DFT results

With HSE06 hybrid DFT, we obtain for tetragonal RuCoNiAl₃ [#99] ((001)-plane biaxial strain: +2%) a calculated energy gap of 0.00 eV.

Calculations on Rb2Sb2STe3 [P1] with PBE0-1/3 yield a calculated energy gap of 2.93 eV.

With DD-RSH-CAM, we obtain for orthorhombic ordered Sn₀.₅Si₀.₅O₂ [#31] (in the unit cell of SnGeO₄) a calculated energy gap of 4.53 eV.

With WC, we obtain for A15 trimolybdenum silicide a calculated energy gap of 0.00 eV. In experiments on it, the band gap is 0 eV (a metal, no gap).

Calculations on tetragonal FeCuC₅N₆O [#107] ((001)-plane biaxial strain: -1.2%) with HSE06 hybrid DFT yield a calculated energy gap of 4.01 eV.

Calculations on rhombohedral Ba₂AuAl₂ [#166] with HSE12 yield a calculated energy gap of 0.00 eV.

With HSE06 hybrid DFT, we obtain for AlB4N5 [R3m] a calculated energy gap of 4.23 eV.

Calculations on monoclinic lanthanum scandium oxide (LaScO₃) [#11] with GW (G₀W₀@r2SCAN) yield a calculated energy gap of 5.35 eV. Measurements on LaScO3 (Pnma) find a band gap of 6.0 eV (onset of optical conductivity).

With TASK, we obtain for Al4SiC4 [P63mc] a calculated energy gap of 1.77 eV. As measured, it has a band gap of 2.4 eV (hexagonal, single crystal, UV-Vis-NIR transmittance).

Calculations on cubic ZrIrCoAl [#216] with PBEsol+DMFT yield a calculated energy gap of 0.00 eV.

With mBJ, we obtain for AlO [I4/mmm] a calculated energy gap of 4.27 eV.

With HSE06 hybrid DFT, we obtain for rhombohedral ordered In₀.₆Al₀.₄P₀.₈As₀.₂ [#160] (in the unit cell of Ga₃Al₂P₄As) a calculated energy gap of 1.56 eV.